First-principles data

Within r2SCAN, Sc₂SnSb (Cmcm) is found to have a bulk elastic modulus of 71 GPa.

Within r2SCAN, MgIrZn₂ (Cmcm) is found to have a shear modulus of 26 GPa and a Young modulus of 71 GPa.

Within r2SCAN, Ba₅O(AsO₄)₃ (P6₃/m) is found to have a shear modulus of 27 GPa and a Young modulus of 71 GPa.

Within r2SCAN, InSiO₃ (P3̄1m) is found to have an aa component of the lattice thermal conductivity tensor at 300 K (BTE with r2SCAN force constants) of 21.09 W/(m·K), a r2SCAN lattice thermal conductivity κ_L in the b direction at 300 K from the phonon Boltzmann equation of 21.09 W/(m·K), a c-axis lattice thermal conductivity at 300 K from the Boltzmann transport equation with r2SCAN of 23.09 W/(m·K), a phonon mean free path at 50% cumulative lattice thermal conductivity at 300 K (BTE, r2SCAN) of 296.5 nm, an isotopically pure average lattice thermal conductivity at 300 K (r2SCAN, BTE) of 21.82 W/(m·K) and a fractional four-phonon contribution to the inverse lifetime of heat-carrying phonons at 300 K from Boltzmann transport theory at the r2SCAN level of 7.0 %.

LuMn₂ (Cmcm) was studied in r2SCAN+DMFT at 600 K with a fixed double counting, paramagnetic, with an assumed rate for phonons, where its ρ_DMFT(600 K) equals 151 μΩ cm and its DMFT thermopower in the paramagnetic state at 600 K equals 8 μV K⁻¹.

iron cobaltite (Imma) was studied in r2SCAN+U, with HSE06's ε∞, where its maximum zone-center phonon frequency with LO-TO splitting equals 685 cm-1 and its reciprocal effective permittivity for polarons (1/ε∞ − 1/ε0) equals 0.0985.

Fe5Ir3 (Cmmm) was studied in r2SCAN, where its total magnetic moment per atom equals 2.31 μB per atom.

Ca2Pd6As3 (P-62m) was studied in r2SCAN, where its volumetric mass density equals 7.70 g/cc, its E_hull (compound itself excluded from the hull) equals -4 meV atom⁻¹, its crystal binding energy relative to isolated atoms equals 4.16 eV/atom and its DOS at the Fermi level equals 0.24 per eV per atom.

SrLaInO₄ (Pca2₁) was studied in HSE06, where its total magnetic moment per atom equals 0.00 μB per atom.

Within r2SCAN+U, CeCdV₂O₈ (I4̄m2) is found to have a shear modulus of 38 GPa and a Young modulus of 103 GPa.

Co₂MnPb (Fm3̄m) was studied in phonons alone in PBEsol, with the spins held in order, at 300 K, where its phonon-limited electron mean free path at 300 K equals 20.6 nm and its resistivity due to electron-phonon scattering at 300 K equals 7.65 μΩ cm.

Within r2SCAN, Ba2IrAu (P21/m) is found to have a v_F (rms) of 3.23 10⁵ m/s, an ω_p (E ∥ a) of 2.23 eV, an unscreened plasma frequency along b of 2.99 eV and an ω_p,c of 2.18 eV.

Within r2SCAN, of the electrons alone, at long wavelengths, Ag₂CuAsS₄ (Pmn2₁) is found to have an optical birefringence of 0.204 and an index of refraction (n) of 3.067.

anti-K2NiF4-type Ca₄Bi₂O (temperature: 300, grain: 20) was studied in Boltzmann equation in PBEsol, where its PBEsol-BTE average phonon linewidth normalized by frequency at 300 K equals 53.56 %.

Within r2SCAN, LuSe₂ (C2/m) is found to have a mean atomic volume of 27.0 Å³ per atom.

TiV₂Cr (Immm) was studied in r2SCAN, where its mean atomic volume equals 14.1 Å³ per atom.

Within r2SCAN, GaMo₄Se₈ (F4̄3m) is found to have a volumetric mass density of 6.69 g/cc, an E_hull (compound itself excluded from the hull) of 15 meV atom⁻¹ and a crystal binding energy relative to isolated atoms of 4.21 eV/atom.

Within r2SCAN+rVV10, the (101̄2) NiAs-type scandium monotelluride surface is found to have a surface energy γ of 0.89 J m⁻².

In the lab, Nb2O5 (P2/m) shows a shear modulus of 58.5 GPa (polycrystal, 295 K, sonic resonance) and a Young's modulus of 154.5 GPa (polycrystal, 295 K, sonic resonance). B-diniobium pentoxide was studied in r2SCAN, where its shear modulus equals 64 GPa and its Young modulus equals 162 GPa.

ordered AgGaSe₀.₅S₁.₅ (C2) was studied in r2SCAN, where its volumetric mass density equals 4.94 g/cc, its E_hull (compound itself excluded from the hull) equals 3 meV atom⁻¹ and its crystal binding energy relative to isolated atoms equals 3.45 eV/atom.

MnFe₂Cl₈ (C2/m) was studied in r2SCAN+U+rVV10, where its bulk elastic modulus equals 12 GPa.

Mg₃SeS₂ (Cc) was studied in Boltzmann equation in r2SCAN, where its anisotropy factor κ_lat(max)/κ_lat(min) at T = 300 K from the BTE with the r2SCAN meta-GGA equals 1.22, its smallest principal value of the lattice thermal conductivity tensor at 300 K from the Boltzmann transport equation with r²SCAN equals 12.07 W/(m·K), its ⟨Γ/ω⟩ (phonon BTE, r2SCAN, 300 K) equals 0.70 % and its average lattice thermal conductivity at 300 K (r2SCAN) equals 13.4 W/(m·K).

Sr₄V₄O₁₁ (Pm) was studied in HSE06, where its calculated band gap E_g equals 1.28 eV.

Heusler Ru₂VGa was studied in r2SCAN with the coupling to phonons, where its Sommerfeld constant from r2SCAN with any spin-orbit coupling correction included equals 1.38 mJ/(mol K²).